Simulation summary

| crystal | space group | case | method | remark | result | expt. |
|---|---|---|---|---|---|---|
| vacancy-ordered double perovskite cesium hexachlorostannate | - | under uniaxial strain of +2.4% in the [001] direction | DFT-PBEsol | - | density 3.544 g/cm³; mean distance to the nearest neighbour 2.715 Å; shortest distance from Cl to its first shell of neighbours 2.448 Å; longest distance from Cl to its first shell of neighbours 2.459 Å; mean transverse strain -0.651 % | - |
| monoclinic W2GeSi3 | C2/m | ε = +1.5% along [100], all other strain components zero | DFT-PBEsol | - | mean distance to the nearest neighbour 2.624 Å; shortest distance from W to its first shell of neighbours 2.616 Å; longest distance from W to its first shell of neighbours 2.695 Å | - |
| orthorhombic TiSiO4 (titanium orthosilicate) | Cmmm | under biaxial strain of +0.5% in the (001) plane | DFT (LDA) | - | electron effective mass 0.80 electron masses | - |
| trigonal ScAlSb2 | P3m1 | - | PET-OMat-S (machine-learned potential) | - | bulk modulus 42 GPa | - |
| orthorhombic Mg5S4Se | Imm2 | - | DFT-r2SCAN | - | hole mass (harmonic mean over directions) 0.843 m_e | - |
| tetragonal Pb2MnCuO4 | P4/mmm | - | vdW-DF-C09 | doubtful: it includes the strain energy of another functional's geometry | formation energy -1.22 eV per atom | - |
| Ag2CoFeF7 | Ima2 | - | DFT-r2SCAN | - | largest spin moment on one atom 4.250 μB | - |
| hcp Ag | P63/mmc | - | GFN1-xTB (tight binding) | - | volume 18.9 Å³ per atom | volume = 17.81 Å³/atom (diffraction) |
| cubic Rb2Te (rubidium telluride) | Fm-3m | - | DFT (LDA) | - | shear modulus (Hill average) 5.84 GPa; Young's modulus (Hill average) 15.52 GPa; elastic constant C11 23.31 GPa; elastic constant C12 10.99 GPa; elastic constant C44 5.63 GPa | - |
| B2 AuCd | - | - | DFT-r2SCAN | without LO-TO splitting | highest zone-center phonon 113 cm⁻¹ | - |
| 51R-silicon carbide | - | +1.6% (0001) biaxial strain, out-of-plane dimension fixed | PET-OMat-S (machine-learned potential) | - | energy relative to the unstrained cell 9.288 meV/atom; mean in-plane stress, positive in tension 8.550 GPa | - |
| cubic V3Ru | Fm-3m | - | SevenNet-0 (machine-learned potential) | without LO-TO splitting | highest zone-center phonon 178 cm⁻¹ | - |
| tetragonal NaCuO | I4/mmm | under biaxial strain of +2% in the (001) plane | DFT-PBEsol | - | hole mass (harmonic mean over directions) 3.709 m_e; energy relative to the unstrained cell 4.054 meV/atom; mean in-plane stress, positive in tension 2.237 GPa | - |
| tetragonal RuCu2Al6 | I4/mmm | under biaxial strain of +1.5% in the (001) plane | PET-OMAD-S (machine-learned potential) | - | energy relative to the unstrained cell 3.313 meV/atom; mean in-plane stress, positive in tension 2.194 GPa | - |
| cubic Ga4Sb3As | P-43m | - | DFT-PBEsol | - | density of states within about 0.2 eV of the Fermi level 0.021 states/eV per atom | - |
| MnFe2 | Cmmm | - | DFT-PBE | - | magnetic moment 1.75 μB per atom | - |
| cubic MgVO3 | Pm-3m | - | CHGNet 0.3.0 (machine-learned potential) | - | longitudinal speed of sound in a polycrystal 8.064 km/s; transverse speed of sound in a polycrystal 3.465 km/s; elastic Debye temperature 524.6 K | - |
| rhombohedral ScCuO2 | - | under +0.75% shear between [11-20] and [1-100] | PBE+U | - | energy relative to the unstrained cell 0.160 meV/atom; shear stress 0.528 GPa | - |
| rhombohedral Ga6AlP3As4 | R3m | +2% (0001) biaxial strain, out-of-plane dimension fixed | SevenNet-l3i5 (machine-learned potential) | - | energy relative to the unstrained cell 8.508 meV/atom; mean in-plane stress, positive in tension 2.917 GPa | - |
| TaSi5C5Sn | P3 | +1.5% uniaxial strain along [11-20] | DFT-PBEsol | - | density of states within about 0.4 eV of the Fermi level 0.227 states/eV per atom | - |
| NiCuAl6 | P-6m2 | - | RPBE | - | volume 15.7 Å³ per atom | - |
| monoclinic YLuSi2O7 | C2 | - | DFT-PBEsol | - | lattice constant a 6.802 Å; lattice constant b 8.893 Å; lattice constant c 4.739 Å; density 5.115 g/cm³; mean distance to the nearest neighbour 1.742 Å; β of the conventional cell 101.9 ° | - |
| trigonal Ag2CuSn | P3m1 | - | PET-OMat-S (machine-learned potential) | - | shear modulus (Hill average) 9.56 GPa; Young's modulus (Hill average) 27.50 GPa; elastic constant C11 83.51 GPa; elastic constant C12 73.36 GPa; elastic constant C13 60.67 GPa; elastic constant C33 121.3 GPa | - |
| orthorhombic NbZr3N4 | Cmmm | under +2.25% shear between [001] and [100] | LAK | - | density of states within about 0.2 eV of the Fermi level 0.392 states/eV per atom; energy relative to the unstrained cell 4.197 meV/atom; shear stress 4.916 GPa | - |
| orthorhombic TaNbRu2Co2 | Imm2 | - | DFT-PBEsol | - | volume 13.7 Å³ per atom | - |
| hexagonal CO2 (carbon dioxide) | P6422 | - | DFT-PBEsol | - | density 3.020 g/cm³; mean distance to the nearest neighbour 1.388 Å; lattice constant a 4.253 Å; lattice constant c 4.635 Å; mean distance from the C site to its 4 nearest neighbours 1.388 Å | CO2 (dry ice, Pa-3): density = 1560 kg/m³, or 1.56 g/cm³ |
| pyrite-type CdSe2 | Pa-3 | - | DFT-PBEsol | - | calculated band gap 0.56 eV | - |
| C15 CaPd2 | Fd-3m | external pressure of 6 GPa | DFT-PBE | without LO-TO splitting | highest zone-center phonon 272 cm⁻¹ | - |
| cubic Zr3Sn | Fm-3m | under uniaxial strain of +1.5% in the [111] direction | SevenNet-0 (machine-learned potential) | - | energy relative to the unstrained cell 1.231 meV/atom; uniaxial stress, positive in tension 1.094 GPa | - |
| Pt3VO4F3 | R3 | - | PBE+U | - | calculated gap between filled and empty bands at the mesh's k-points, which can be wider than the band gap (0 if under 0.1 eV) 1.10 eV | - |
| trigonal TiMoC | P3m1 | under biaxial strain of +2.4% in the (10-10) plane | DFT-PBE | - | lattice constant c 4.945 Å | - |
| rhombohedral Au5Sn | R32 | under uniaxial strain of +2% in the [11-20] direction | DFT-PBE | - | volume 19.0 Å³ per atom | unstrained Au5Sn (R32): volume = 17.88 Å³/atom (diffraction) |